compound  space group  system  theory  result  expt.
trigonal HgHfSe₂ (mercury hafnium selenide)  P3̄m1  -  r2SCAN+rVV10  elastic shear modulus 20 GPa; E 48 GPa  -
hexagonal Li₅NiN₂ (lithium nickel nitride)  P6/mmm  double counting: following, kelvin: 600  PBEsol+DMFT at 600 K, paramagnetic  calculated paramagnetic-phase band gap from dynamical mean-field theory 1.0 eV; largest dynamically screened local magnetic moment along a single axis in the paramagnetic phase (DMFT) 0.9 μB; largest instantaneous local magnetic moment along one axis from DMFT 1.11 μB  -
tetragonal BaFeNiAs₂ (barium iron nickel arsenide)  P4/nmm  -  r2SCAN  net spin moment 0.00 μB per atom  -
rhombohedral LaMn₆GaSn₅ intermetallic  R3m  -  r2SCAN  net spin moment 0.00 μB per atom  -
monoclinic Sr₄SiI₄  C2/m  -  r2SCAN+rVV10  net spin moment 0.00 μB per atom  -
cubic Zr₅Ru₆As₆ (zirconium ruthenium arsenide)  Im3̄m  -  PBE  volume 16.7 Å³/atom  -
Rb5(AsO4)(ClO4)2  R3m  -  evGW0  calculated energy gap 6.85 eV  -
ZrOS  P213  -  PBE  volume 15.8 Å³/atom  volume 15.40 Å³/atom (diffraction)